DFT results

* Al2O6PbZr [Imm2, no. 44], -4.5% biaxial strain in the (010) plane: DFT-PBEsol computed direct band gap 3.194 eV
* CuAuO2 [R-3m]: DFT-PBE electronic DOS in a window of about ±0.2 eV centered on the Fermi energy 0.477 states/eV per atom, mean Fermi speed 3.346 10⁵ m/s
* AlF3 [Pm-3m], started as R32: PW91 volume 12.1 Å^3/atom; vs experimental value: AlF3 (R-3c): volume = 10.92 Å³/atom (diffraction)
* Ge2TiZr [R-3m, no. 166], -1.6% uniaxial strain along [0001]: rev-vdW-DF2 (remark: doubtful) mean Fermi speed 3.887 10⁵ m/s
* SSeSn, free-standing 2D crystal: DFT-PBEsol (remark: doubtful) ionization potential 6.29 eV
* B2FePd [I-4m2, no. 119]: DFT-PBE electronic DOS in a window of about ±0.2 eV centered on the Fermi energy 0.618 states/eV per atom, DOS spin polarization near EF -63.81 %, largest atomic spin magnetic moment 0.900 Bohr magnetons
* F2Ge2O [C2/m, no. 12]: HSE06@PBE computed direct band gap 4.300 eV
* Al6CoCu4Ru [P2/m, no. 10], at 1.5 GPa: DFT-PBEsol electronic DOS in a window of about ±0.4 eV centered on the Fermi energy 0.430 states/eV per atom
* CsF6Mg2Rb [P-6m2, no. 187]: DFT-PBE effective mass of electrons 0.50 m_e
* O4SiSn [P21, no. 4]: DFT-PBEsol effective mass of electrons 0.53 m_e
* MnP-type iron arsenide [Pnma, no. 62]: DFT-PBEsol largest atomic spin magnetic moment 0.908 Bohr magnetons; vs experimental value: ordered moment = 0.5 μB (MnP type, for Fe, double-helical magnetic order)
* TlPbI2Br [P4/mmm], at 1.5 GPa: PET-MAD-S 1.6 (machine-learned potential) volume 43.1 Å^3/atom
* MgS2Se2Zn3 [Cm, no. 8]: DFT-PBEsol volume 21.6 Å^3/atom
* AgCo [Cmmm, no. 65]: DFT-PBEsol electronic DOS in a window of about ±0.2 eV centered on the Fermi energy 1.158 states/eV per atom, mean Fermi speed 3.145 10⁵ m/s, DOS spin polarization near EF -74.97 %, largest atomic spin magnetic moment 1.828 Bohr magnetons
* PtNiSi2 [Pmn21], +2.4% uniaxial strain along [100]: DFT (r2SCAN) electronic DOS in a window of about ±0.2 eV centered on the Fermi energy 0.239 states/eV per atom
* NaCl-type lanthanum nitride, +2% biaxial strain in the (001) plane: DFT (r2SCAN) volume 19.1 Å^3/atom; vs experimental value: unstrained LaN (Fm-3m): volume = 18.30 Å³/atom (diffraction)
* MoO6S [Pmn21, no. 31], at 1 GPa: rev-vdW-DF2 unit cell dimension a 3.075 Å, unit cell dimension b 16.54 Å, lattice constant c 4.135 Å, volumetric mass density 3.537 g/cm^3, average nearest-neighbor distance ⟨dNN⟩ 1.637 Å, d_min(Mo–first shell) 1.695 Å
* Al2AsP [P3m1, no. 156]: DFT-PBE c33 155.4 GPa, c44 35.53 GPa, VRH Poisson's ratio 0.256, HV (empirical estimate) 6.497 GPa, aggregate compressional wave velocity VP 6.631 km/s, S-wave velocity of the polycrystalline material 3.799 km/s
* Se2TeZn3 [P63mc, no. 186]: HSE06@PBE computed band gap 1.39 eV
* NbTaTe5 [Pm, no. 6], at 6 GPa: DFT-PBE volume 31.5 Å^3/atom
* Cd2ClP [P4mm, no. 99]: rev-vdW-DF2 volumetric mass density 4.995 g/cm^3, average nearest-neighbor distance ⟨dNN⟩ 2.644 Å, unit cell dimension a 4.635 Å, lattice constant c 4.508 Å, ⟨dNN⟩ (Cd site, 4-fold coordination) 2.722 Å
* HfNbN2 [Ama2]: DFT-PBE formation energy -1.35 eV atom⁻¹
* TiPt [Pm-3m], on the lattice of HfPt: DFT-PBEsol computed band gap 0.00 eV
* GeMg2O6Ti [R3, no. 146], -1.6% biaxial strain in the (0001) plane: DFT-PBE directionally averaged hole effective mass (harmonic mean) 1.473 m_e, strain energy 7.053 meV atom⁻¹, average in-plane stress (tensile positive) -6.644 GPa